Q: What does r2SCAN give for the hafnium silicide HfSi2 (Fddd, no. 70)?
A: The density of states within about 0.2 eV of the Fermi level is 0.279 states/eV per atom.

Task: estimate the GW (G0W0@PBE) result for wurtzite CdS (under biaxial strain of -1.6% in the (0001) plane).
Answer: calculated band gap 1.8 eV
Experiment gives unstrained CdS (greenockite, P63mc) a band gap of 2.4 eV.

Task: estimate the PBE+D3(BJ) result for ordered Sn0.5Ge0.5S0.5Se1.5 (P3m1, no. 156) (+2% uniaxial deformation along [1-100]).
Answer: energy relative to the unstrained cell 2.798 meV/atom and uniaxial stress, positive in tension 1.876 GPa

Q: What does PET-OMAD-S (machine-learned potential) give for delta-MoN (P6_3mc, no. 186) (under biaxial strain of +1.5% in the (0001) plane)?
A: The volume is 10 Å³ per atom.
Measurements on unstrained MoN (P63mc) find a volume of 10.01 Å³/atom (diffraction).

Task: estimate the SevenNet-0 (machine-learned potential) result for Ba2Ag2PAs (P-6m2).
Answer: bulk modulus 46 GPa

Q: What does PBE+D3(BJ) give for tetragonal PbVO3 (alternating spin-up and spin-down (001) planes)?
A: The lattice constant a is 3.793 Å, the lattice constant c is 4.769 Å, the density is 7.408 g/cm³ and the mean distance to the nearest neighbour is 1.943 Å.
When PbVO3 (P4mm) is measured, a = 3.804, c = 4.677 Å (300 K, diffraction).

Task: estimate the PBE result for VWCO (P3m1).
Answer: formation energy -0.5 eV per atom

Q: What does LDA give for GaSe (Fm-3m)?
A: The density of states within about 0.2 eV of the Fermi level is 0.400 states/eV per atom and the mean Fermi velocity is 10.19 10⁵ m/s.

Q: What does LDA give for the yttrium scandium gallium oxide Y2ScGaO6 (R3, no. 146)?
A: The calculated band gap is 4.1 eV.

Q: What does PBEsol give for intermetallic Al2Cu (P-3m1, no. 164) (under biaxial strain of +4.5% in the (11-20) plane)?
A: The strain normal to the (11-20) plane is -3.696 %.

Task: estimate the SevenNet-l3i5 (machine-learned potential) result for a sheet of CrCl3 (+3% biaxial strain in its plane).
Answer: energy relative to the unstrained cell 10.96 meV/atom and mean in-plane stress, positive in tension 1.423 N/m

Task: estimate the HSE06@PBE result for AgBr (F-43m).
Answer: calculated smallest direct gap 2.407 eV
In experiments on AgBr (phase not stated), the smallest direct gap is 4.44 eV (4.2 K, exciton peak plus binding energy, optical absorption).

Task: estimate the LDA result for ordered Sc0.75Al0.25N (Pm-3m, no. 221).
Answer: shear modulus (Hill average) 177.1 GPa, Young's modulus (Hill average) 422.3 GPa, elastic constant C11 441.3 GPa, elastic constant C12 122.4 GPa and elastic constant C44 190.0 GPa

Task: estimate the r2SCAN result for the tantalum niobium vanadium oxide Ta2NbVO10 (Pm, no. 6).
Answer: calculated band gap 1.8 eV

Task: estimate the rSCAN result for Sb2Fe2P3Cl3 (Pmm2, no. 25).
Answer: density of states within about 0.2 eV of the Fermi level 0.500 states/eV per atom, spin polarisation near the Fermi level -38.68 % and largest spin moment on one atom 3.245 μB

Q: What does PBEsol give for NaInCl4 (R-3m) (at 4.5 GPa)?
A: The mean electron effective mass is 0.45 electron masses.

Q: What does PBEsol give for intermetallic HfTaNi6 (P-6m2, no. 187) (under biaxial strain of +1% in the (11-20) plane)?
A: The calculated band gap is 0.0 eV.

Q: What does r2SCAN give for the manganese silicide MnSi (Pm-3m, no. 221)?
A: The volume is 11 Å³ per atom.
Measurements on MnSi (P213) find a volume of 11.84 Å³/atom (diffraction).

Task: estimate the rev-vdW-DF2 result for Al2NP (P-6m2, no. 187) (remark: without LO-TO splitting).
Answer: highest zone-center phonon frequency 735 cm⁻¹

Q: What does optB88-vdW give for Ca2FeSbO6 (P2_1/m, no. 11) (under biaxial strain of +4.5% in the (100) plane) (remark: not the ground state)?
A: The calculated band gap is 0.0 eV.

Q: What does PBE give for SrMgF4 (Cmc21)?
A: The longest distance from Sr to its first shell of neighbours is 2.982 Å.

Task: estimate the PBE result for ordered Mg0.5Zn0.5Se0.25Te0.75 (R3m, no. 160).
Answer: volume 30 Å³ per atom

Task: estimate the rigid-ion Morse (force field) result for the barium tin titanium oxide Ba2SnTiO6 (P4/mmm, no. 123) (under biaxial strain of -3% in the (110) plane).
Answer: volume 13 Å³ per atom

Task: estimate the r2SCAN result for the calcium zinc bismuth fluoride CaZnBiF (P4/nmm, no. 129).
Answer: calculated band gap 0.5 eV

Q: What does r2SCAN+rVV10 give for the sodium titanium oxide NaTiO3 (P4mm, no. 99)?
A: The formation energy is -2.4 eV per atom.

Task: estimate the AM05 result for Li4In2GaBi (R-3m) (remark: doubtful).
Answer: density of states within about 0.2 eV of the Fermi level 0.322 states/eV per atom

Task: estimate the MACE-MPA-0 (machine-learned potential) result for ordered Hf0.25Ti0.75Ge0.5Si1.5 (P2, no. 3).
Answer: bulk modulus 149 GPa

Task: estimate the PBE result for Ba2SrPbO (P4/mmm) (+2.4% biaxial strain in the (001) plane).
Answer: lattice constant a 5.638 Å, lattice constant c 5.177 Å, density 5.909 g/cm³, mean distance to the nearest neighbour 2.928 Å, shortest distance from Pb to its first shell of neighbours 3.827 Å and longest distance from Pb to its first shell of neighbours 3.986 Å

Task: estimate the PBEsol result for an ultrathin sheet of MnAlP2S6.
Answer: work function 4.0 eV

Q: What does PBE give for Hf2CN (P4/mmm, no. 123) (-2.4% biaxial (001) strain at constant perpendicular cell length)?
A: The lowest optical phonon at the zone centre (negative if imaginary) is 158.3 cm⁻¹.

Q: What does PBE+D3(BJ) give for the molybdenum niobium selenide MoNbSe4 (P-6m2, no. 187) (under biaxial strain of +0.8% in the (0001) plane)?
A: The strain normal to the (0001) plane is -0.335 %.

Task: estimate the PBE result for Nb3AsP2 (Cm, no. 8) (ordering with Cm symmetry, 42% of pairs unlike).
Answer: density of states within about 0.4 eV of the Fermi level 0.315 states/eV per atom